compound; space group; case; experimental value; theory; result
MgTl2P2 (magnesium thallium phosphide); P6_3/mmc, #194; -; -; r2SCAN meta-GGA; "elastic stiffness coefficient c33 108.9 GPa; elastic stiffness coefficient c44 14.76 GPa; ν_VRH 0.299; longitudinal sound velocity vl (polycrystalline) 3.488 km/s; transverse sound velocity vt of the polycrystalline aggregate 1.867 km/s; elastic Debye temperature θD 214.8 K"
magnesium metavanadate; C2/m, #12; -; -; DFT-LDA; calculated energy band gap 2.4 eV
Cu2ZnHfS4 (copper zinc hafnium sulfide); Pmn2_1, #31; -; -; HSE06 hybrid DFT; V/N 20 Å³/atom
Mo6Co7; R-3m; +2.4% uniaxial strain along [0001]; unstrained Mo6Co7 (R-3m): volume 12.90 Å³/atom (diffraction); r2SCAN meta-GGA; V/N 13 Å³/atom
silver antimony telluride; Cmmm, #65; -; -; vdW-DF3-opt1; density of electronic states g(E) within roughly 0.2 eV on either side of the Fermi level 0.426 states/eV per atom
Sc-Au-Ag-In compound Sc4AuAg2In; R-3m, #166; -; -; r2SCAN meta-GGA; V/N 20 Å³/atom
indium antimonide; Pmna, #53; [001] axis strained uniaxially by +1.5%; unstrained InSb (cubic, F-43m): band gap 0.18 eV (300 K); DFT-LDA; calculated energy band gap 0.0 eV
BaSrTl2I6 (barium strontium thallium iodide); R3, #146; -; -; DFT (PBEsol); V/N 47 Å³/atom